Calculated properties

La2Au4GaGe3 (space group P-4m2) was studied in HSEsol, where its average DOS within approximately ±0.4 eV of the Fermi level equals 0.279 states/eV per atom. Within GGA-PBEsol, MnNb₅ (space group P4/mmm) is found to have an average DOS within approximately ±0.2 eV of the Fermi level of 0.936 states/eV per atom, a Voigt–Reuss–Hill shear modulus of 47.99 GPa, an E_VRH of 133.1 GPa, a C11 of 291.5 GPa, a C12 of 164.0 GPa and a C13 of 141.8 GPa. a CoCsF₃(112̄0) slab (space group P6₃/mmc) (9.3 Å film) was studied in GGA-PBEsol, where its magnetic moment per atom equals 0.6 μ_B/atom. Within mBEEF, a CaSbSc(100) slab (space group I4/mmm) (8.9 Å film) is found to have an average DOS within approximately ±0.2 eV of the Fermi level of 1.206 states/eV per atom. Within HISS, Ba3Ga2Si2 (space group C2/m) is found to have an average DOS within approximately ±0.4 eV of the Fermi level of 0.295 states/eV per atom. an AgAu₂CaZn₂(101̄0) slab (space group P3̄m1) (7.7 Å film) was studied in r²SCAN+SOC, where its electron work function equals 4.4 eV. a BiIn₂NiPd(112̄0) slab (space group P3m1) (6.7 Å film) was studied in HSE (remark: doubtful: it includes the strain energy of another functional's geometry), where its surface formation energy equals 0.7 J/m2. a BaSrTe₂(110) slab (space group P4/mmm) (17.0 Å film) was studied in HSE, where its conduction band minimum below the vacuum level equals 2.4 eV. Hg_Al (site 6 of 6) in Al₆CoCu₃ (space group P3m1) (1 in 18) was studied in HSE (remark: doubtful: it includes the strain energy of another functional's geometry), where its energy of substitution equals 0.9 eV. As substituting for Cu in Cu2HgSnS4 (space group I-42m) (1 in 8) was studied in HSE, where its computed largest energy gap near the Fermi level equals 0.897 eV and its computed HOMO-LUMO energy gap ΔEHL equals 0.897 eV. Experiment gives undoped Cu2HgSnS4 (I-42m) a band gap of 0.83 eV (powder, UV/Vis/NIR diffuse reflectance). AlGa₅P₃Sb₃ (space group Pmm2) was studied in HSE, where its computed largest energy gap near the Fermi level equals 0.969 eV and its computed HOMO-LUMO energy gap ΔEHL equals 0.969 eV. Cd_Mn in Cu3Au-type GeMn₃ (1 in 24) was studied in r²SCAN, where its average DOS within approximately ±0.4 eV of the Fermi level equals 0.750 states/eV per atom, its spin polarization near EF equals -28.26 %, its total magnetic moment per cell equals 71.01 Bohr magnetons and its largest atomic spin magnetic moment equals 3.361 Bohr magnetons. Within HSE, an AlAu(010) slab (space group Pnma) (7.0 Å film) is found to have a computed band gap of 0.0 eV. Measurements on bulk AlAu (phase not stated) find a band gap of 0 eV (metallic, no gap). The (101) surface of Sr2La4Sn3O2 (space group I4/mmm) (4.8 Å film) was studied in HISS+SOC, where its conduction band minimum below the vacuum level equals 2.1 eV. Within GGA-PBEsol, MnFe3CoNi (space group P4mm) (remark: doubtful) is found to have a vt (polycrystal) of 3.665 km/s and a Debye temperature ΘD from the average sound velocity of 553.3 K. Cd substituting for In in CuIn (space group P63/mmc) (1 in 12) was studied in HSE (remark: doubtful), where its average DOS within approximately ±0.4 eV of the Fermi level equals 0.321 states/eV per atom. Within r²SCAN+rVV10, a CaIn₂Ni(001) slab (space group Cmcm) (7.5 Å film) (remark: doubtful: it includes the strain energy of another functional's geometry) is found to have a surface formation energy of 1.3 J/m2. an InIr₂Mg(110) slab (space group Fm3̄m) (6.7 Å film) was studied in HISS, where its electron work function equals 4.6 eV. an As₂Pd₇Sc(100) slab (space group I4/mmm) (8.0 Å film) was studied in r²SCAN, where its computed band gap equals 0.0 eV. Neutral Te_Hg (site 3 of 3) in Cd₃Hg₃MgTe₇ (space group Cm) (42-atom cell, from the pure elements) was studied in r²SCAN (remark: doubtful: it includes the strain energy of another functional's geometry), where its formation enthalpy equals 1.7 eV. A neutral Zr vacancy (next to 6 S) in Hf3Zr2S6Se4 (space group P3m1) (45-atom cell) was studied in DD-PBE0, where its computed largest energy gap near the Fermi level equals 0.803 eV and its computed HOMO-LUMO energy gap ΔEHL equals 0.803 eV. A neutral P vacancy in Nb4ZnC2P (space group P-6m2) (32-atom cell, from the pure elements) was studied in HSE (remark: doubtful: it includes the strain energy of another functional's geometry), where its formation enthalpy equals 3.2 eV. Ag substituting for Rh (12-fold site) in Rh3Al (space group P4/mbm) (1 in 24) was studied in GGA-PBEsol, where its average DOS within approximately ±0.4 eV of the Fermi level equals 0.836 states/eV per atom. Bi substituting for Te (site 1 of 2) in CsRbAg2ZrTe4 (space group P2) (1 in 16) was studied in HSE, where its computed largest energy gap near the Fermi level equals 0.878 eV, its computed HOMO-LUMO energy gap ΔEHL equals 0.842 eV, its total magnetic moment per cell equals 1 Bohr magnetons and its largest atomic spin magnetic moment equals 0.328 Bohr magnetons.